{"formula": "epsilon-InSe", "case": "isolated sheet, 3 layers", "xc": "PBE+D3(BJ)", "computed band gap [eV]": 0.8, "measured": "InSe (P-6m2): optical gap 1.9 eV (film, 2 layers, 300 K, photoluminescence)"}
{"formula": "ScGe2NbO8", "sg": "#82", "case": "Sb dopant on a Ge site (site 1 of 2), 1 in 4", "xc": "GGA-PBEsol", "remark": "doubtful", "cell spin magnetic moment [μB]": 0.427, "maximum local spin moment [μB]": 0.055}
{"formula": "Ti2ZrBa3O9", "sg": "#38", "case": "neutral Ba vacancy (site 1 of 2), 30-atom cell, from the pure elements", "xc": "GGA-PBEsol", "E_form [eV]": 9.0}
{"formula": "AlGa2PAs2", "sg": "#119", "case": "(100) surface plane, 4.0 Å film", "xc": "GGA-PBE", "ionization energy [eV]": 5.4}
{"formula": "Na4AgCl3Br2", "sg": "Immm", "xc": "GGA-PBEsol", "lattice constant a [angstrom]": 4.028, "lattice constant b [angstrom]": 5.721, "c-axis lattice parameter [angstrom]": 20.04, "density [g cm⁻³]": 3.350, "mean nearest-neighbor separation [angstrom]": 2.785, "mean Na–neighbor distance (6 nearest neighbors) [angstrom]": 2.869}
{"formula": "Sn2GePb", "sg": "#156", "case": "(11-20) surface plane, 9.0 Å film", "xc": "GGA-PBE", "remark": "doubtful", "E_vac − EF [eV]": 3.9}
{"formula": "WNbS3Se", "sg": "#156", "case": "Br dopant on a S site (site 3 of 3), 8.33% Br", "xc": "PBE+D3(BJ)", "lattice constant a [angstrom]": 3.262, "c-axis lattice parameter [angstrom]": 12.09, "⟨dNN⟩ (dopant site, 3-fold coordination) [angstrom]": 2.597, "ΔV/V (per-atom volumes) [%]": -0.005}
{"formula": "D024 Pd3Ti", "sg": "#194", "xc": "GGA-PBE", "formation energy per atom [eV per atom]": -0.6, "measured": "formation enthalpy -260 kJ/mol, or -0.674 eV per atom"}
{"formula": "SnPbTe2", "sg": "#123", "xc": "GGA-PBEsol", "V/N [Å³ per atom]": 32}
{"formula": "La2PbO4", "sg": "#63", "xc": "BLYP", "formation energy per atom [eV per atom]": -2.9}
{"formula": "ordered ZnSe0.5Te0.5", "sg": "#160", "case": "(11-20) surface plane, 8.3 Å film", "xc": "Stillinger-Weber (force field)", "surface energy per unit area [J m⁻²]": 0.8}
{"formula": "wurtzite ZnTe", "sg": "P63mc", "case": "(11-20) surface, 6.4 Å film", "xc": "PET-MAD-S 1.6 (machine-learned potential)", "surface energy per unit area [J m⁻²]": 0.3, "measured": "ZnTe (F-43m): surface energy 0.56 J/m² ((110) face, fracture energy, fracture experiments)"}